Calculated properties

According to HSE, Er<sub>2</sub>CeRb<sub>3</sub>S<sub>6</sub> (C2/m, monoclinic) (remark: 4f levels left out) has a theoretical direct gap E<sub>g</sub>^dir of 2.97 eV.

According to r²SCAN+rVV10, C<sub>30</sub>H<sub>30</sub>CoN<sub>4</sub>O<sub>10</sub> (P-1, triclinic) has a volume magnetization μ<sub>0M</sub> of 0.051 T.

According to r²SCAN+rVV10, Cs3YBi2S6 (C2/m) has a theoretical energy band gap of 2.31 eV.

According to r²SCAN, BiAlMg<sub>14</sub> (Amm2, orthorhombic) has a stiffness coefficient c<sub>11</sub> of 74.5 GPa, a stiffness coefficient c<sub>12</sub> of 25.2 GPa, a stiffness coefficient c<sub>13</sub> of 25.8 GPa, a stiffness coefficient c<sub>22</sub> of 68.4 GPa, a stiffness coefficient c<sub>23</sub> of 30.3 GPa and a stiffness coefficient c<sub>33</sub> of 69.4 GPa.

At the r²SCAN+rVV10 level, OsOBrCl (Imm2, orthorhombic) shows an in-plane electron effective mass of 0.22 m_0, a density of states effective mass for electrons of 3.6 m_0, a N<sub>c</sub> at room temperature of 1.7e+20 cm^-3, a spacing of the two lowest conduction bands in the spin channel of the CBM of 0.00 eV, a hole effective mass of 0.45 m_0 and a hole effective mass parallel to the layers of 0.30 m_0.

At the r²SCAN level, Pd<sub>4</sub>Zr<sub>3</sub>Sb<sub>4</sub> (Pm, monoclinic) shows a (ρλ)_max (worst transport axis) of 179 ×10⁻¹⁶ Ω m².

At the r²SCAN+rVV10 level, Bi<sub>4</sub>Mg<sub>6</sub>Ba (I4/mmm, tetragonal) shows a density of states at the Fermi energy of 0.44 per eV per atom.

According to r²SCAN, SnZn<sub>2</sub>Zr<sub>2</sub> (Cmmm, orthorhombic) has a bulk elastic modulus of 113 GPa.

At the r²SCAN level, Ni<sub>21</sub>W<sub>2</sub>B<sub>6</sub> (Fm-3m, cubic) shows an Im ε<sub>inter</sub> at ħω = 3 eV of 15 and an Im ε<sub>inter</sub> at ħω = 5 eV of 7.7.

At the r²SCAN with spin–orbit coupling level, Cd<sub>3</sub>Ca<sub>2</sub>O<sub>5</sub> (C2/m, monoclinic) shows a valence-band spin splitting Δ<sub>v</sub> of 0.00 meV, a valence-band linear Rashba/Dresselhaus spin-splitting coefficient of 0.00 eV Å, a conduction-band spin splitting of 0.00 meV and a linear spin-splitting coefficient of the conduction band of 0.00 eV Å.

According to r²SCAN+rVV10, C<sub>26</sub>H<sub>30</sub>Cl<sub>2</sub>F<sub>2</sub>N<sub>4</sub>O<sub>2</sub>Pd (P-1, triclinic) has a density of states effective mass for electrons of 6.8 m_0, a N<sub>c</sub> at room temperature of 4.4e+20 cm^-3, an energy of the next conduction band above the lowest one of 0.00 eV, a hole effective mass of 13 m_0, a m<sub>h</sub>* (DOS) of 9.1 m_0 and a 300 K effective density of valence-band states N<sub>V</sub> of 6.9e+20 cm^-3.

According to r²SCAN, ZnRhSr (Pnma, orthorhombic) has a hyperbolic bandwidth of 0.00 eV and a mean imaginary part of the interband dielectric function from 800 to 2500 nm of 28.

According to r²SCAN, NiCo<sub>2</sub>Sc<sub>3</sub> (P4/mmm, tetragonal) has a bulk elastic modulus of 106 GPa.

According to r²SCAN, TaNb5Ru4 (C2/m) has a reflectivity at 450 nm of 61 %, a reflectivity at 550 nm of 63 %, a reflectivity at 633 nm of 62 % and a reflectivity at 650 nm of 62 %.

Experimentally, C4H14Br2N2O (C2/c) has a volume of 9.75 Å³/atom (295 K, diffraction). According to r²SCAN+rVV10, C<sub>4</sub>H<sub>14</sub>Br<sub>2</sub>N<sub>2</sub>O (C2/c, monoclinic) has an average volume per atom of 9.3 A^3/atom.

At the r²SCAN level, Sc<sub>6</sub>SeS<sub>5</sub> (C2/m, monoclinic) shows a stiffness coefficient c<sub>44</sub> of 80.4 GPa, a stiffness coefficient c<sub>55</sub> of 79.1 GPa, a stiffness coefficient c<sub>66</sub> of 56.7 GPa, a stiffness coefficient c<sub>15</sub> of -30.8 GPa, a stiffness coefficient c<sub>25</sub> of 30.2 GPa and a stiffness coefficient c<sub>35</sub> of 0.5 GPa.

According to r²SCAN+rVV10, AcPbKO<sub>3</sub> (P2<sub>1</sub>/m, monoclinic) has a distance to the convex hull of 103 meV/atom, a cohesive energy per atom of 5.00 eV atom⁻¹, a D<sub>calc</sub> of 7.22 g cm⁻³ and a formation energy with SOC of -2.227 eV atom⁻¹.

At the r²SCAN+rVV10 shifted to the HSE06 gap level, Nb<sub>2</sub>PS<sub>10</sub> (P2<sub>1</sub>2<sub>1</sub>2, orthorhombic) shows a theoretical blueshift of the absorption onset from the bandgap of 0.37 eV, a direct absorption edge (α = 10 μm⁻¹) of 3.34 eV, a direct absorption coefficient at 589 nm of 0.00 per μm and a limiting efficiency of a 0.5-micrometre-thick solar cell based on the direct absorption spectrum of 7.9 %.

According to r²SCAN+rVV10, Hg3SbI3 (Pm) has a formation energy of -0.23 eV atom⁻¹.

At the r²SCAN level, AlZr<sub>3</sub>O (Cmcm, orthorhombic) shows an ε′(633 nm) of 4.6 and an ε<sub>2</sub> at 633 nm of 19.

According to r²SCAN, SnScAgS<sub>3</sub> (Cmcm, orthorhombic) has an energy spacing of the two uppermost valence bands of 0.18 eV.

According to r²SCAN, Ag2In8Ga3 (Cmmm) has an Ag 4d PDOS at E<sub>F</sub> (states/eV/Ag atom) of 0.061, an In 5s PDOS at E<sub>F</sub> (states/eV/In atom) of 0.14, an In 5p PDOS at E<sub>F</sub> (states/eV/In atom) of 0.36, a Ga 4s PDOS at E<sub>F</sub> (states/eV/Ga atom) of 0.11 and a Ga 4p PDOS at E<sub>F</sub> (states/eV/Ga atom) of 0.30.

According to r²SCAN, U<sub>3</sub>CeTl<sub>2</sub>O<sub>12</sub> (R-3m, rhombohedral) has a mean atoms-in-molecules (AIM) charge on Tl of 0.83 e, a mean atoms-in-molecules (AIM) charge on Ce of 2.45 e, a mean atoms-in-molecules (AIM) charge on U of 3.03 e and a mean atoms-in-molecules (AIM) charge on O of -1.10 e.

According to r²SCAN+U+rVV10, MnCaNaBr<sub>6</sub> (P312, trigonal) has a total magnetic moment per atom of 0.44 μ_B/atom.